Simulation summary

According to HSE06, Cu$_2$GeTe$_2$Se (space group Cc, no. 9) has a calculated electronic band gap of 0.22 eV.
According to r2SCAN, thallium magnesium trichloride (space group Pm$\bar{3}$m, no. 221) has a calculated electronic band gap of 4.73 eV.
Experiment gives LiZnPS4 (I-4) an optical gap of 3.38 eV (at an unstated temperature). According to GW (G₀W₀@r2SCAN), lithium zinc thiophosphate (space group P$\bar{4}$2c, no. 112) (start: r²SCAN) has a calculated electronic band gap of 4.47 eV.
According to PBE, Cu$_2$WTe$_4$ (space group I$\bar{4}$2m, no. 121) has a calculated electronic band gap of 0.66 eV.